| Crystal | Space group | System | Method | Result | experiment |
|---|---|---|---|---|---|
| Y₂SiS | I4₁/amd | sulfur-site chlorine, 6.25% Cl doping | r2SCAN | unit cell dimension a 5.706 angstrom; lattice parameter c 11.47 angstrom; doped-site bond distance d_avg, averaged over the 6 nearest neighbours 2.943 angstrom; change in cell volume per atom 0.221 % | - |
| Mg2GdNi9 | R-3m | - | PBEsol | unit cell dimension a 4.788 angstrom; lattice parameter c 23.34 angstrom | - |
| Cu₂SnTe₃ | Cm | tellurium-site iodine (next to 3 Cu and 1 Sn), 1 out of 15 | r2SCAN | unit cell dimension a 7.507 angstrom; unit cell dimension b 13.10 angstrom; lattice parameter c 4.346 angstrom; doped-site bond distance d_avg, averaged over the 4 nearest neighbours 2.809 angstrom; change in cell volume per atom 1.269 % | - |
| silver chloride | P4₂/mnm | silver-site cadmium, 1 out of 16 | PBEsol | unit cell dimension a 7.053 angstrom; lattice parameter c 4.313 angstrom; doped-site bond distance d_avg, averaged over the 4 nearest neighbours 2.546 angstrom; change in cell volume per atom 0.662 % | - |
| tetragonal copper cadmium germanium selenide | - | germanium-site titanium, 1 out of 4 | r2SCAN | unit cell dimension a 5.776 angstrom; lattice parameter c 11.10 angstrom; doped-site bond distance d_avg, averaged over the 4 nearest neighbours 2.416 angstrom; change in cell volume per atom 0.228 % | - |
| In₄AlAsSb₄ | P1 | indium-site magnesium (site 2 of 4), 1 out of 12 | r2SCAN | unit cell dimension a 4.495 angstrom; unit cell dimension b 6.373 angstrom; lattice parameter c 11.93 angstrom; doped-site bond distance d_avg, averaged over the 4 nearest neighbours 2.782 angstrom; change in cell volume per atom -0.446 % | - |
| copper(II) orthovanadate | P1̄ | - | HSE06 | unit cell dimension a 5.104 angstrom; unit cell dimension b 5.749 angstrom; lattice parameter c 6.482 angstrom | a = 5.18 Å (X-ray diffraction, on the paper's own axes) |
| MgZn₃O₄ | Pmc2₁ | oxygen-site phosphorus (site 3 of 4), 1 out of 16 | r2SCAN | unit cell dimension a 3.258 angstrom; unit cell dimension b 11.47 angstrom; lattice parameter c 5.249 angstrom; doped-site bond distance d_avg, averaged over the 4 nearest neighbours 2.286 angstrom; change in cell volume per atom 3.821 % | - |